Computed values

[HSE06] C15 NbCr2 (Fd-3m, #227): volume = 13.5 Å³ per atom; vs observed: volume 14.13 Å³/atom (diffraction)
[rVV10] 1:2 ordered perovskite barium calcium tantalate: volume = 15.1 Å³ per atom
[HSE12] WFe3Si2 (P4/mmm), +0.75% uniaxial strain along [100]: calculated band gap = 0.00 eV
[HSE06] monoclinic lanthanum hafnate (C2/m, #12): calculated smallest direct gap = 5.808 eV
[DSH] orthorhombic BaAg2SiSe2S2 (Fmm2, #42): calculated band gap = 2.24 eV
[DD-RSH-CAM] MgBeZn4Se2Te4 (Cm): calculated band gap = 2.85 eV
[N12] Ge3Si3C2 (Pmm2), at 4.5 GPa: volume = 14.9 Å³ per atom
[HSE06] trigonal W3RuN4 (P-3m1, #164): formation energy = -0.02 eV per atom
[r²SCAN] SrTiF5 (C2/c), at 3 GPa: lattice constant a = 8.797 Å, lattice constant b = 6.377 Å, lattice constant c = 7.892 Å, density = 3.722 g/cm³, mean distance to the nearest neighbour = 2.006 Å, shortest distance from Sr to its first shell of neighbours = 2.387 Å
[PET-OMAD-S (machine-learned potential)] tetragonal CZTSe (I-42m, #121), +2% equibiaxial strain in (110) (remark: without LO-TO splitting): highest zone-center phonon = 216 cm⁻¹; vs observed: unstrained Cu2ZnSnSe4 (I-4): highest zone-centre phonon 236 cm⁻¹ (powder, Raman)
[HSE06] tetragonal FeMo5Ge2 (P-4m2, #115): formation energy = -0.04 eV per atom
[PBEsol] rhombohedral Ca2Rh3As (R-3m, #166): resistivity times mean free path, ρλ (in the basal plane) = 17.61 10⁻¹⁶ Ω m², resistivity times mean free path, ρλ (along c) = 12.86 10⁻¹⁶ Ω m², Poisson's ratio (Hill average) = 0.321, longitudinal speed of sound in a polycrystal = 5.182 km/s, transverse speed of sound in a polycrystal = 2.661 km/s, elastic Debye temperature = 344.1 K
[r2SCAN+D4] monoclinic Sr2SiF8 (C2/m, #12), +1% uniaxial strain parallel to [001]: calculated smallest direct gap = 7.604 eV
[MACE-MPA-0 (machine-learned potential)] CrPt2Pd (P4/mmm): lowest optical phonon at the zone centre (negative if imaginary) = 111.9 cm⁻¹
[r²SCAN] gupeiite (triiron silicide), -2.4% uniaxial strain parallel to [001]: magnetic moment = 1.66 μB per atom; vs observed: unstrained Fe3Si (D0_3 (AlFe3 type), Fm-3m): saturation moment per atom 1.21 μB (6.5 K)
[HSE06] hexagonal AuZn5 (P-62m, #189): volume = 15.1 Å³ per atom
[TM] SrRh2B2N (I4/mmm): volume = 12.5 Å³ per atom
[HSEsol] monoclinic CrCuTe4 (P2/m, #10), +1.5% equibiaxial strain in (100): density of states within about 0.2 eV of the Fermi level = 0.203 states/eV per atom, spin polarisation near the Fermi level = 28.27 %, largest spin moment on one atom = 3.371 μB, energy relative to the unstrained cell = 3.194 meV/atom, mean in-plane stress, positive in tension = 1.325 GPa
[MACE-MPA-0 (machine-learned potential)] hexagonal Ti2PtCuAl2 (P-6m2, #187): volume = 15.0 Å³ per atom
[PET-OMat-S (machine-learned potential)] monoclinic Ca2MnNi2 (C2/m, #12): shear modulus (Hill average) = 31.01 GPa, Young's modulus (Hill average) = 78.37 GPa, Poisson's ratio (Hill average) = 0.264, longitudinal speed of sound in a polycrystal = 4.725 km/s, transverse speed of sound in a polycrystal = 2.677 km/s, elastic Debye temperature = 329.9 K
[optB86b-vdW] tetragonal MgCu2HfTe4 (I-42m, #121) (remark: doubtful: it includes the strain energy of another functional's geometry): formation energy = -0.37 eV per atom
[HSE06] VPd3 (Pm-3m), +2.25% uniaxial strain along [111], other dimensions held (remark: not the ground state; doubtful; without LO-TO splitting): highest zone-center phonon = 193 cm⁻¹
[r²SCAN] tetragonal MoRu3Si2 (P4/mmm, #123): volume = 13.1 Å³ per atom
[HSE06] tetragonal V2Ga (I4/mmm, #139): elastic Debye temperature = 533.5 K